| Compound | Symmetry | Case | Theory | Remark | Result | experiment |
|---|---|---|---|---|---|---|
| YF$_3$ | Pm$\bar{3}$m, no. 221 | - | DFT-PBE | - | Poisson's ratio (Hill) 0.323 | - |
| Al$_4$PAs$_2$Sb | Pmm2, no. 25 | - | GW (G0W0@PBE) | - | computed minimum vertical band gap 1.412 eV | - |
| TaCrN$_2$ | P$\bar{6}$, no. 174 | - | DFT-PBEsol | - | D$_{calc}$ 10.85 g/cm³; mean NN distance 2.026 Å; unit-cell parameter a 5.015 Å; c 5.502 Å; mean Cr-site bond distance (CN = 6) 2.043 Å | - |
| La2Ru3Fe3Si4 | P2/m | -0.5% uniaxial strain along [010] | DFT-PBEsol | - | magnetic moment per atom 0.32 μB per atom | - |
| Fe$_2$CoPd | Pmmm, no. 47 | - | DFT (LDA) | - | density of states within about 0.2 eV of the Fermi energy 1.153 states/eV per atom; avg. Fermi velocity v$_F$ 2.553 10⁵ m/s; DOS spin polarization near E$_F$ -50.15 %; largest on-site spin moment 2.599 μ_B | - |
| Ti4ZnSnN2 | P-6m2 | -0.5% biaxial strain in the (0001) plane | DFT (LDA) | - | density of states within about 0.2 eV of the Fermi energy 0.551 states/eV per atom; energy difference ΔE with respect to the unstrained lattice 0.859 meV per atom; mean in-plane stress (negative in compression) -1.500 GPa | - |
| Si$_9$C | Imm2, no. 44 | +6.75% [001]/[010] shear strain | DFT (LDA) | - | density of states within about 0.2 eV of the Fermi energy 0.053 states/eV per atom | - |
| NaBiSe$_2$ | Imma, no. 74 | - | PBE+D3 | - | volume per atom 26.5 Å³/atom | - |
| fcc Fe | Fm-3m | - | DFT-PBEsol | - | density of states within about 0.2 eV of the Fermi energy 1.617 states/eV per atom; avg. Fermi velocity v$_F$ 3.636 10⁵ m/s; DOS spin polarization near E$_F$ 7.00 %; largest on-site spin moment 0.939 μ_B | ordered moment = 0.7 μB (γ, for Fe, neutron diffraction) |
| NiSi2 | Fm-3m | -0.75% uniaxial strain along [110] | MACE-MPA-0 (machine-learned potential) | - | volume per atom 13.4 Å³/atom | unstrained NiSi2 (Fm-3m): volume = 13.17 Å³/atom (diffraction) |
| Zr2InC MAX phase | P63/mmc | -1% uniaxial strain along [0001] | DFT-r2SCAN | - | density of states within about 0.2 eV of the Fermi energy 0.272 states/eV per atom | - |
| Cu | Fm-3m | +1% uniaxial strain along [111] | PW91 | - | volume per atom 11.8 Å³/atom | unstrained Cu (Fm-3m): volume = 11.79 Å³/atom (293 K, diffraction) |
| YAl2Ge2 | P-3m1 | - | WC | - | density of states within about 0.2 eV of the Fermi energy 0.307 states/eV per atom | - |
| Zr$_2$Ni$_2$In | P4/mbm, no. 127 | - | WC | - | density of states within about 0.2 eV of the Fermi energy 0.656 states/eV per atom | - |
| Cd$_2$Zn$_3$Se$_4$Te | Imm2, no. 44 | biaxially strained by +1.5% in the (001) plane | Stillinger-Weber (force field) | - | volume per atom 26.1 Å³/atom | - |
| hawleyite (CdS) | - | - | PBE+D3(BJ) | - | volume per atom 24.9 Å³/atom | volume = 24.81 Å³/atom (diffraction) |
| cubic BaZrO$_3$ | Pm$\bar{3}$m, no. 221 | input structure in space group R3m | optB86b-vdW | doubtful: it includes the strain energy of another functional's geometry | relative energy vs. the P63/mmc polymorph -66.78 meV per atom | - |
| 1T-SnSe$_2$ | - | - | DFT-HSE06 | - | computed VBM–CBM gap 0.98 eV | band gap = 0.97 eV (CdI2 type, single crystal, 300 K, indirect, forbidden transitions, optical absorption edge) |
| ordered GaTe$_{0.5}$Se$_{0.5}$ | P6$_3$mc, no. 186 | - | DFT (LDA) | - | lowest ω$_{opt}$(Γ) (< 0 if imaginary) 18.21 1/cm | - |
| NiVAs$_2$ | Pmn2$_1$, no. 31 | +1.6% strain along [100], no Poisson relaxation | DFT-PBEsol | - | density of states within about 0.2 eV of the Fermi energy 0.625 states/eV per atom; DOS spin polarization near E$_F$ -35.59 %; largest on-site spin moment 0.810 μ_B; energy difference ΔE with respect to the unstrained lattice 1.664 meV per atom; uniaxial normal stress (compression negative) 2.604 GPa | - |
| hexagonal close-packed Ir | - | biaxially strained by -2% in the (0001) plane | DFT-PBE | doubtful | energy difference ΔE with respect to the unstrained lattice 22.29 meV per atom | - |
| cubic perovskite SrNbO$_3$ | Pm$\bar{3}$m, no. 221 | - | DFT-PBEsol | - | volume per atom 13.0 Å³/atom | SrNbO3 (Pnma): volume = 13.07 Å³/atom (diffraction) |
| HfSi3O8 | P3 | at 1.5 GPa | DFT-PBEsol | - | volume per atom 17.4 Å³/atom | - |
| Ge$_5$Si$_9$ | C2, no. 5 | biaxially strained by +0.8% in the (001) plane | DFT-r2SCAN | - | hole effective mass (harmonic mean over directions) 0.190 m₀; energy difference ΔE with respect to the unstrained lattice 1.582 meV per atom; mean in-plane stress (negative in compression) 1.498 GPa | - |
| CoSi | Fm$\bar{3}$m, no. 225 | - | DFT-PBE | doubtful | ΔE$_f$ 0.09 eV/atom | CoSi (P213): formation enthalpy = -100.4 kJ/mol (298 K) |
| ordered Si$_{0.25}$Ge$_{0.75}$ | P$\bar{4}$m2, no. 115 | biaxially strained by +2.4% in the (001) plane | DFT-PBEsol | - | out-of-plane strain normal to (001) -1.946 % | - |
| Sr2HfTiO6 | I4/m | - | DFT-PBE | doubtful | CBM effective mass 0.79 m₀ | - |
| NbW$_2$Mo$_3$C$_6$ | P3m1, no. 156 | +4.5% uniaxial strain parallel to [11$\bar{2}$0] | DFT-r2SCAN | - | unit-cell parameter a 2.934 Å; c 16.95 Å; D$_{calc}$ 10.48 g/cm³; mean NN distance 2.185 Å; smallest first-neighbour distance of molybdenum 2.158 Å; longest Mo–neighbour distance in the first coordination sphere 2.251 Å | - |
| MgZn4O5 | R3m | - | MACE-MPA-0+D3(BJ) (machine-learned potential) | - | Hill shear modulus 41.49 GPa; VRH Young's modulus 112.9 GPa; C11 211.5 GPa; C12 107.1 GPa; C13 90.16 GPa; C33 222.7 GPa | - |
| sinoite (Si$_2$N$_2$O) | - | - | DFT-PBE | - | unit-cell parameter a 8.966 Å; length of lattice vector b 5.547 Å; c 4.896 Å; D$_{calc}$ 2.733 g/cm³; mean NN distance 1.677 Å; smallest first-neighbour distance of silicon 1.639 Å | a = 8.872, b = 5.492, c = 4.849 Å (diffraction, on the paper's own axes), density = 2.84 g/cm³ (sinoite, calculated density) |
| Sr$_2$FeWO$_6$ | Fm$\bar{3}$m, no. 225 | - | DFT-PBEsol | - | volume per atom 12.3 Å³/atom | Sr2FeWO6 (P21/c): volume = 12.57 Å³/atom (diffraction) |
| CsMnH$_3$ | Pm$\bar{3}$m, no. 221 | - | PBE0 | - | largest on-site spin moment 4.456 μ_B | - |